Computed values

[optB88-vdW] KAsF6 in R-3: V/N = 13.6 Å³ per atom; vs observed: volume 14.17 Å³/atom (291 K, diffraction)
[DFT-r2SCAN] tetragonal PbSiP2 in #122, same cell size and shape as CdSiP2 (remark: without LO-TO splitting): top zone-centre optical mode = 573 1/cm
[DFT-r2SCAN] CaIrRhO6 in P312 (remark: without LO-TO splitting): top zone-centre optical mode = 666 1/cm
[PET-MAD-S 1.6 (machine-learned potential)] L12 Pt3In in Pm-3m: V/N = 16.2 Å³ per atom; vs observed: volume 15.86 Å³/atom (diffraction)
[HSE06@PBE] orthorhombic lithium bismuthide in #71: calculated energy band gap = 0.81 eV; vs observed: Li3Bi (Fm-3m): band gap 0.7 eV (thermal gap)
[DFT-HSE06] hexagonal Y3PtAl3Si2 in #189: bulk modulus = 106 GPa
[DFT-r2SCAN] trigonal Hf2NbC3 in #164, +0.8% [0001] uniaxial strain: unit-cell edge length a = 3.235 Å, c-axis length = 8.008 Å, D_calc = 11.12 g cm⁻³, ⟨d_NN⟩ = 2.287 Å, d_min(Nb–first shell) = 2.268 Å, maximum distance from Nb to its first-shell neighbors = 2.268 Å
[DFT-HSE06] orthorhombic SiGeO4 in #30: V/N = 8.3 Å³ per atom
[DFT-HSE06] MgSnSeO6 in P312: calculated energy band gap = 3.70 eV
[PBEsol+DMFT] tetragonal Ti4Co2Al5Ga in #139: largest local d moment surviving at long times in the paramagnet = 0.296 μB, largest instantaneous d-electron local moment = 1.659 μB, quasiparticle mass renormalization = 1.393
[DFT-PBEsol] tetragonal AgLi2PS4 in #121: V/N = 19.4 Å³ per atom
[SCAN+rVV10] monoclinic In3Al2SbTe6 in #12 (remark: doubtful: it includes the strain energy of another functional's geometry): heat of formation = -0.25 eV/atom
[DFT-r2SCAN] Ni3Pb in I4/mmm: unit-cell edge length a = 3.835 Å, c-axis length = 7.233 Å, D_calc = 11.97 g cm⁻³, ⟨d_NN⟩ = 2.635 Å, mean nearest-neighbour (NN) distance of lead for a coordination number of 12 = 2.661 Å
[rSCAN] monoclinic Ta10PdPt in #12: calculated energy band gap = 0.00 eV
[DFT-PBEsol] monoclinic Li2AcAlSe3S in #8: hole effective mass m_h* harmonically averaged over directions = 0.602 m_0, G_H = 26.39 GPa, VRH Young's modulus = 67.77 GPa, Hill-averaged Poisson ratio = 0.284, longitudinal acoustic velocity (polycrystalline average) = 4.198 km s⁻¹
[DFT-PBEsol] trigonal InAlP2 in #156, at p = 2 GPa (remark: without LO-TO splitting): top zone-centre optical mode = 424 1/cm
[SCAN+rVV10] orthorhombic Sc3InN4 in #47, ε_biax = +1.2% in the (010) plane: energy difference ΔE with respect to the unstrained lattice = 3.931 meV/atom, average in-plane stress (σ_xx + σ_yy)/2 (tensile > 0) = 5.026 GPa
[DFT-r2SCAN] rhombohedral GeSiC2 in #160, at p = 10 GPa: unit-cell edge length a = 3.102 Å, c-axis length = 15.91 Å, D_calc = 4.685 g cm⁻³, ⟨d_NN⟩ = 1.749 Å, d_min(Si–first shell) = 1.897 Å, maximum distance from Si to its first-shell neighbors = 1.897 Å
[DFT (LDA)] rhombohedral Na2SrPbCl6 in #146: conduction-band effective mass = 1.18 m_0
[DFT-HSE06] GaBNP in Pmc21, on the lattice of AlBNP: calculated direct band gap = 1.213 eV
[PET-MAD-S 1.6+D3(BJ) (machine-learned potential)] triclinic Bi3SbP4S4 in #1: V/N = 26.8 Å³ per atom
[DFT-HSE06] monoclinic ScTeSe in #8: V/N = 27.9 Å³ per atom
[DFT-PBEsol] monoclinic Cu3AuAg in #15 (remark: doubtful): enthalpy of mixing ΔH_mix from the Immm end members Au4Ag and Cu4Ag = -6.684 meV/atom
[DFT-PBEsol] trigonal Mg6IrAg2 in #164: calculated energy band gap = 0.00 eV